Co2NCl in Pna2_1, no. 33
functional: r²SCAN+rVV10
volume per atom: 14.1 Å³ per atom

VCs2P2 in Ibam, no. 72
functional: r2SCAN
E_form: -0.68 eV/atom

Mn2YBaO6 in Fm-3m, no. 225
functional: r2SCAN
volume per atom: 11.5 Å³ per atom
measured: Mn2YBaO6 (P2): volume 11.58 Å³/atom (diffraction)

KYSe2 in Fd-3m
functional: r2SCAN
volume per atom: 28.7 Å³ per atom

MoPdO4 in C2/c, no. 15
functional: r2SCAN
net spin moment: 0.00 μB/atom

BeMnSb in R3m, no. 160
functional: r2SCAN
ρ_calc: 5.89 g/cm^3
signed distance to the hull of all other phases (positive above): 342 meV per atom
E_coh per atom: 3.04 eV/atom
density of states at the Fermi level: 0.22 per eV per atom

Bi2Au3K3 in R-3m, no. 166
functional: r²SCAN with spin-orbit coupling
spin splitting at the top of the valence band with the r2SCAN meta-GGA: 0.000 meV
Rashba parameter at the VBM (r2SCAN): 0.00 eV Å
r2SCAN spin splitting at the conduction band minimum: 0.000 meV
r2SCAN Rashba coefficient αR at the CBM: 0.00 eV Å
valley splitting at the valence band maximum (r2SCAN): 0.000 meV

(NH2S2Cl)2(S2Cl2)(Cl2)2 in C2
functional: r²SCAN+D4
calculated band gap Eg: 2.48 eV